Computed values

1. SrB2S4 [#148], +3% biaxial strain in the (0001) plane: r2SCAN volume 23 Å³/atom; vs expt.: unstrained SrB2S4 (R-3): volume 21.93 Å³/atom (diffraction)
2. Ti2NbAl [#123]: mBEEF density of states within about 0.2 eV of the Fermi level 0.999 states/eV per atom, mean Fermi velocity 3.539 10⁵ m/s
3. C18H8N4O2 [C2/m], at 6 GPa: HSE06+D3 (remark: doubtful) mean electron mass 1.46 m_e
4. RuMo2SiN2 [P4mm]: r2SCAN density 8.450 g/cm³, mean distance to the nearest neighbour 2.164 Å, lattice constant a 2.894 Å, lattice constant c 8.188 Å, mean distance from the Ru site to its first shell of neighbours 2.100 Å
5. Ca2HfFeO6 [Fm-3m]: PBEsol density 5.946 g/cm³, mean distance to the nearest neighbour 2.036 Å, lattice constant a 7.711 Å, mean distance from the Ca site to its 12 nearest neighbours 2.728 Å
6. Ca2MgS3 [#164]: r2SCAN+SOC calculated band gap 2.9 eV
7. Cu5Ge [#155]: MACE-MPA-0 (machine-learned potential) volume 13 Å³/atom
8. TiZnIn2 [#123]: HSE06 elastic constant C13 55.57 GPa, elastic constant C33 171.3 GPa, elastic constant C44 46.20 GPa, Poisson's ratio (Hill average) 0.260, longitudinal speed of sound in a polycrystal 4.635 km/s, transverse speed of sound in a polycrystal 2.642 km/s
9. alpha-Sr2VO4, +0.75% biaxial strain in the (001) plane: r2SCAN strain normal to the (001) plane -0.638 %
10. NbNiSi3 [Cmmm], +0.8% uniaxial strain along [001]: HISS density of states within about 0.2 eV of the Fermi level 0.376 states/eV per atom, energy relative to the unstrained cell 0.646 meV/atom, uniaxial stress, positive in tension 1.942 GPa
11. YAgAl [#189]: r2SCAN energy of formation -0.5 eV/atom
12. MnPtPdSi [F-43m], at 4 GPa: PBEsol density of states within about 0.2 eV of the Fermi level 0.509 states/eV per atom, mean Fermi velocity 5.462 10⁵ m/s, spin polarisation near the Fermi level -20.43 %, largest spin moment on one atom 3.519 μB
13. La4CoBi2 [#65]: SevenNet-l3i5 (machine-learned potential) (remark: doubtful: it relaxed to a cell whose proportions differ from the given one's by over 8%) bulk modulus 46 GPa
14. Ca3GeO [#74], -1% uniaxial strain along [100]: r2SCAN energy relative to the unstrained cell 0.839 meV/atom, uniaxial stress, positive in tension -1.298 GPa
15. CuAgBiO3 [#7]: r2SCAN shear modulus (Hill average) 28.15 GPa, Young's modulus (Hill average) 75.67 GPa, Poisson's ratio (Hill average) 0.344, longitudinal speed of sound in a polycrystal 3.754 km/s, transverse speed of sound in a polycrystal 1.830 km/s
16. Y6MoO12 [#148]: HSE06+BSE binding energy of the lowest direct exciton 1.261 eV, energy of the lowest bright exciton 3.103 eV, refractive index at 589 nm with excitons 2.162